Compound, Symmetry, Method, Volume [Å³/atom], experimental value
monoclinic PoTe, No. 3, r2SCAN+rVV10, 35.6, -
monoclinic NaCaLa(O2)F4, No. 8, PBEsol, 14.8, -
Ba3Ru2O10, P3, r2SCAN, 18.3, -
Ag6Cd3As4Se9S3, R3, r2SCAN, 26.0, -
RbK2InAs2, Pbcm, r2SCAN+rVV10, 33.5, -
ZnHfN2, Pna21, HSE06, 13.5, -
rhombohedral WTe3O9, No. 148, r2SCAN+rVV10, 13.9, -
LuIn2S4, Imma, r2SCAN+rVV10, 24.2, -
Ti3Ni2Al, Fd-3m, PBEsol, 14.0, -
tetragonal LiMgAs, No. 119, r2SCAN, 19.4, -
cubic Sc3Ru4In, No. 229, revTPSS, 16.0, -
orthorhombic ZnGaAsS, No. 25, r2SCAN, 21.2, -
LiAgSn2Si3As6, I222, r2SCAN+rVV10, 23.3, -
cubic Ni2Be11, No. 217, r2SCAN, 8.3, -
monoclinic CaFeF5, No. 15, r2SCAN+U, 14.5, CaFeF5 (P21/c): volume 14.11 Å³/atom (diffraction)
rhombohedral Li2BeNb4O8, No. 166, r2SCAN, 9.9, -
triclinic Na3Li2Cu3Ti4O12, No. 2, r2SCAN+U, 10.8, -
monoclinic LiZnGaO3, No. 4, HSE06, 11.2, -
tetragonal Ca2H2Te, No. 139, r2SCAN, 18.9, -
rhombohedral Ti4V4Fe15Si9, No. 160, r2SCAN, 11.1, -
cubic Ru2ZrSi, No. 225, r2SCAN, 14.7, -
rhombohedral ordered Ba0.5Ca0.5NbO3, No. 155, r2SCAN, 13.2, -
rhodonite (MnSiO3), P-1, r2SCAN+U, 11.7, volume 11.60 Å³/atom (diffraction)
rhombohedral Cu4TiTeSe3, No. 160, r2SCANh, 20.7, -